tetragonal Mo2Ti [I4/mmm, no. 139] by BEEF-vdW -> formation energy -0.15 eV/atom
orthorhombic CoLuC2 [Amm2, no. 38] by DFT-r2SCAN -> formation energy -0.37 eV/atom
rhombohedral SrPbO3 (strontium plumbate) [R3c, no. 161] by DFT-r2SCAN -> formation energy -1.91 eV/atom [lab value: SrPbO3 (Pnma): formation enthalpy -949.4 kJ/mol, or -1.968 eV/atom (powder, 298.15 K, isoperibol solution calorimetry in 6M HCl)]
tetragonal InAgPd4Si [P4/mmm, no. 123] by DFT-r2SCAN -> formation energy -0.53 eV/atom
monoclinic Mo2VKO9 [Cm, no. 8] by DFT-r2SCAN -> formation energy -2.25 eV/atom
rhombohedral KNbCl6 (potassium hexachloroniobate(V)) [R-3, no. 148] by r²SCAN+rVV10 -> formation energy -1.77 eV/atom
tetragonal GaInZnSe4 [I-4, no. 82] by DFT-r2SCAN -> formation energy -0.76 eV/atom
hexagonal AuCo2NaO4 [P-6m2, no. 187] by r²SCAN+U -> formation energy -1.17 eV/atom
hexagonal ScTh2B6C3 [P6/mmm, no. 191] by DFT-r2SCAN -> formation energy -0.67 eV/atom
hexagonal Hg3Ag2Y3 [P-62m, no. 189] by r²SCAN+rVV10 -> formation energy -0.42 eV/atom
rhombohedral Pd2MgLi3Ge2 [R3m, no. 160] by DFT-r2SCAN -> formation energy -0.54 eV/atom
cubic Pt3Pd [Pm-3n, no. 223] by DFT-PBE -> formation energy 0.23 eV/atom
monoclinic MoTeO5 [P21, no. 4] by r²SCAN+rVV10 -> formation energy -1.66 eV/atom
trigonal LiP3S2 [P-3m1, no. 164] by DFT-r2SCAN -> formation energy -0.19 eV/atom
orthorhombic CuCsS2 [Cmcm, no. 63] by DFT-r2SCAN -> formation energy -0.71 eV/atom
orthorhombic LuSe2S [Cmcm, no. 63] by DFT-r2SCAN -> formation energy -1.36 eV/atom